Mg2Zn3SSe4 (#160), Bi_{Mg} (site 2 of 2), site fraction 1/8 by r²SCAN+rVV10 -> calculated largest gap near EF 1.484 eV, calculated gap between the highest occupied and lowest unoccupied levels 0.000 eV
tetragonal Fe2B by PBEsol -> net spin moment 1.1 μ_B/atom [observed: saturation moment per atom = 1.27 μB (CuAl2 type)]
YbCoIn5 (#123), neutral V_{In} (11-fold site), supercell of 28 atoms by HSE06 (remark: doubtful) -> density of electronic states g(E) within roughly 0.4 eV on either side of the Fermi level 0.405 states/eV per atom
LiSr4B3N6 (#229), neutral V_{B}, 28 atoms per supercell, pure elements as reference by HSE06 (remark: doubtful: it includes the strain energy of another functional's geometry) -> defect formation energy 5.0 eV
cotunnite HfO2, Lu_{Hf}, site fraction 1/8 by r²SCAN+rVV10 -> substitution energy E_sub 2.5 eV
MnCo3Ni4Al8 (#139) by PBEsol -> mass per unit volume 6.115 g cm⁻³, average nearest-neighbor distance ⟨dNN⟩ 2.454 angstrom, length of lattice vector a 5.751 angstrom, unit-cell edge length c 11.21 angstrom, average distance from Mn to its 12 nearest neighbors 2.582 angstrom, average distance from Co to its 12 nearest neighbors 2.581 angstrom
β-MoSi2 (P6222), Fe substituting for Mo, 1 in 9 by HSE12s -> calculated gap between the highest occupied and lowest unoccupied levels 0.000 eV, total spin moment per cell 2 μ_B, max. atomic spin moment ms 3.031 μ_B
Co4Pd8Ni3Pt (#160) by PET-OMat-S (machine-learned potential) -> formation energy 0.0 eV atom⁻¹
AlN (#225) by PBEsol -> average volume per atom 8 Å³/atom [observed: AlN (P63mc): volume = 10.43 Å³/atom (diffraction)]
FeCoPt2 (#47) by PET-OMat-S (machine-learned potential) (remark: without LO-TO splitting) -> maximum zone-center phonon frequency (no LO-TO splitting) 250 cm⁻¹
Zr6MnIn2 (#189), neutral Mn_{In}, supercell of 27 atoms by PBEsol -> density of electronic states g(E) within roughly 0.4 eV on either side of the Fermi level 1.168 states/eV per atom
Ge4Si11C (#6), neutral V_{Si} (site 3 of 11), 32 atoms per supercell, pure elements as reference by HSE06 (remark: doubtful: it includes the strain energy of another functional's geometry) -> defect formation energy 3.0 eV